When CrAgP₂S₆ (P2/c) is calculated with r2SCAN+rVV10 (remark: not the ground state), the volume is 20.3 Å³/atom. In the lab, CrAgP2S6 (P2/c) shows a volume of 20.25 Å³/atom (293 K, diffraction).
We ran r²SCAN on Co₃Mo (P6̄m2) (remark: doubtful) and found that its orbital moment of the most magnetic element is 0.102 μB.
When MoLaN₃ (P2₁/m) is calculated with HSE06, the calculated smallest direct gap is 2.374 eV.
We ran r²SCAN on NaKFrP (P3̄m1) (remark: doubtful: two programs disagree under PBEsol) and found that its Poisson's ratio (Hill average) is 0.198.
When C₃₀H₁₅IN₉ (P1) (at 3 GPa) is calculated with vdW-DF2 (remark: doubtful: the cell isn't fully relaxed), the net moment is 0.00 μB/atom.
We ran r²SCAN on Zr2Ti2Fe2As3 (Imm2) and found that its net moment is 0.48 μB/atom.
We ran r²SCAN on anatase (TiO₂) (+2% biaxial strain in the (001) plane) and found that its volume is 11.6 Å³/atom. When unstrained TiO2 (I41/amd) is measured, the volume is 12.01 Å³/atom (diffraction).
When RhPdAs (P4/nmm) (+1.6% uniaxial strain along [100], other dimensions held) is calculated with r²SCAN, the mean distance to the nearest neighbour is 2.416 Å, the shortest distance from Pd to its first shell of neighbours is 2.403 Å and the longest distance from Pd to its first shell of neighbours is 2.403 Å.
We ran WC on FeGeAl (I4mm) and found that its net moment is 0.33 μB/atom.
We ran OFR2 on V₂CdO₆ (Amm2) and found that its volume is 17.0 Å³/atom. When V2CdO6 (C2/m) is measured, the volume is 12.01 Å³/atom (diffraction).
When Hf₅Te₄ (I4/m) (+0.5% biaxial strain in the (001) plane) is calculated with MS0, the density of states within about 0.2 eV of the Fermi level is 0.533 states/eV per atom.
When Hf2Mn3Ru (R-3m) is calculated with PBEsol+DMFT, the calculated band gap is 0.00 eV.
When SnRuLa₃ (Pm3̄m) is calculated with r²SCAN, the energy of formation is -0.58 eV/atom.
We ran RPA@r2SCAN on Ir5Pt (P4/mmm) and found that its energy of formation is 0.00 eV/atom.
When In₂ZnAg (R3̄m) (+1.2% biaxial strain in the (0001) plane) is calculated with r²SCAN, the strain normal to the (0001) plane is -1.069 %.
When 4Hb-TaSe₂ (P6₃/mmc) is calculated with r2SCAN+D3(BJ), the volume is 21.9 Å³/atom. In the lab, it shows a volume of 21.75 Å³/atom (diffraction).